{"compound": "WBa2O5", "space_group": "No. 62", "method": "DFT-HSE06", "calculated E_g [eV]": 4.27, "observed": "band gap 3.9 eV (powder, UV-vis diffuse reflectance)"}
{"compound": "MgCsH3", "space_group": "No. 59", "method": "DFT-r2SCAN", "density [g/cc]": 3.07, "decomposition energy (negative if stable) [meV/atom]": -4, "atomization energy per atom [eV atom⁻¹]": 2.22}
{"compound": "perovskite ScPrO3", "method": "DFT-r2SCAN", "ΔH_f [eV atom⁻¹]": -3.79}
{"compound": "LuCuCdZnTe4", "space_group": "R3m", "method": "r2SCAN+rVV10", "bulk modulus B_0 [GPa]": 51}
{"compound": "Al3LiSi6", "space_group": "No. 51", "method": "DFT-PBEsol", "cell volume per atom [Å^3/atom]": 18.4}
{"compound": "MoTa2O6", "space_group": "No. 136", "method": "DFT-r2SCAN", "ΔH_f [eV atom⁻¹]": -2.67}
{"compound": "In2GeS", "space_group": "No. 122", "system": "temperature: 900, bands: hse06, carriers: holes, doping: 19", "method": "perturbation theory (r2SCAN)", "ε_∞ (AMSET input)": 12.2}
{"compound": "NiAs-type PtBi", "space_group": "P63/mmc", "method": "r2SCAN+rVV10", "cell volume per atom [Å^3/atom]": 22.7, "observed": "volume 22.13 Å³/atom (diffraction)"}
{"compound": "Ag2CoIO6", "space_group": "R3", "method": "r2SCAN+U", "density [g/cc]": 6.62, "decomposition energy (negative if stable) [meV/atom]": 11}
{"compound": "Nb2Ti", "space_group": "No. 164", "system": "(0001) face", "method": "r2SCAN+rVV10", "work function φ [eV]": 3.52}
{"compound": "TaFeBiNaO6", "space_group": "No. 146", "method": "r2SCAN+U", "magnetic moment [μB per atom]": 0.00}
{"compound": "LaCoN2", "space_group": "I-42d", "method": "DFT-r2SCAN", "bulk modulus B_0 [GPa]": 152}
{"compound": "Ga3Be2BO8", "space_group": "No. 146", "method": "DFT-HSE06", "calculated E_g [eV]": 5.57}
{"compound": "ordered PdSb0.25As0.75", "space_group": "No. 187", "method": "DFT-PBEsol", "density [g/cc]": 8.97, "decomposition energy (negative if stable) [meV/atom]": 78, "density of states at the Fermi level [per eV per atom]": 0.47}
{"compound": "WTi3C4", "space_group": "No. 12", "method": "DFT-PBEsol", "bulk modulus B_0 [GPa]": 301}
{"compound": "Cr4Ti3C7", "space_group": "No. 166", "system": "(01-15) face, non-spin-polarized", "method": "DFT-PBEsol", "E_surf [J/m²]": 2.84}
{"compound": "WBeN2", "space_group": "No. 160", "method": "DFT-r2SCAN", "magnetic moment [μB per atom]": 0.00}
{"compound": "GeAs", "space_group": "No. 225", "method": "DFT-r2SCAN", "spin polarization P of the electric current (P < 0 for minority spin) [%]": 0.00, "minimum directional plasma frequency [eV]": 10.26, "plasma frequency maximized over polarization directions [eV]": 10.26, "ρλ figure of merit [10⁻¹⁶ Ω m²]": 7.9, "best-axis ρλ product [10⁻¹⁶ Ω m²]": 7.9, "product of bulk resistivity and mean free path along the least favourable axis [10⁻¹⁶ Ω m²]": 7.9}
{"compound": "ThCuPSe", "space_group": "P3m1", "system": "(10-12) surface", "method": "DFT-r2SCAN", "E_surf [J/m²]": 0.60}
{"compound": "MnMg6O8", "space_group": "No. 225", "method": "r2SCAN+U", "bulk modulus B_0 [GPa]": 152}
{"compound": "TiV2O6", "space_group": "P42/mnm", "method": "r2SCAN+U", "cell volume per atom [Å^3/atom]": 10.0}
{"compound": "Te3Se3", "space_group": "No. 8", "method": "DFT-HSE06", "calculated direct band gap [eV]": 1.26, "calculated band-gap energy (incl. SOC) [eV]": 0.52, "observed": "Se0.5Te0.5 (alloy, P3121): optical gap 0.75 eV (approximate, nominal composition, optical absorption)"}
{"compound": "rock-salt LaO", "space_group": "Fm-3m", "method": "r2SCAN+rVV10", "ΔH_f [eV atom⁻¹]": -3.13}
{"compound": "RePbSrLiO6", "space_group": "No. 146", "system": "gap: HSE06, wavelength: 288, period: 116, width: 35, height: 174", "method": "r2SCAN with the gap of HSE06, with independent particles", "refractive index n of the film at 288 nm": 2.80, "film extinction coefficient at 288 nm": 1.77}
{"compound": "BiO2", "space_group": "No. 15", "method": "DFT-r2SCAN", "remark": "without LO-TO splitting", "top zone-centre optical mode [1/cm]": 656}
{"compound": "Al2Ir3Ba3", "space_group": "No. 189", "method": "vdW-DF3-opt2", "magnetic moment [μB per atom]": 0.00}
{"compound": "Mg3Hg", "space_group": "Pm-3m", "system": "(111) surface", "method": "DFT-r2SCAN", "E_surf [J/m²]": 0.61}
{"compound": "ordered AgInTe1.5Se0.5", "space_group": "No. 5", "method": "Boltzmann equation in r2SCAN+rVV10", "off-diagonal share of the phonon thermal conductivity at 300 K (r2SCAN including dispersion interactions) [%]": 8.00, "ratio of maximum to minimum directional lattice thermal conductivity at 300 K from the Boltzmann transport equation with the r2SCAN functional": 1.09, "r2SCAN BTE phonon thermal conductivity κ_ph in the direction of poorest heat conduction at 300 K [W/m-K]": 1.07, "mean relative phonon linewidth at 300 K (dispersion-corrected r2SCAN) [%]": 6.2, "average κ_L at 300 K (BTE, r2SCAN) [W/m-K]": 1.11}
{"compound": "Bi2Cd", "space_group": "No. 14", "method": "r2SCAN+rVV10", "density [g/cc]": 9.60, "atomization energy per atom [eV atom⁻¹]": 2.07, "density of states at the Fermi level [per eV per atom]": 0.45}
{"compound": "Ta3Ti", "space_group": "No. 160", "method": "linear response in PBEsol, with spin-orbit coupling", "λ with SOC": 1.07}
{"compound": "BiAgTe3", "space_group": "No. 166", "method": "r2SCAN+D4", "ΔH_f [eV atom⁻¹]": -0.09}
{"compound": "Cs4Cu2BiP", "space_group": "Amm2", "method": "DFT-r2SCAN", "ΔH_f [eV atom⁻¹]": -0.37}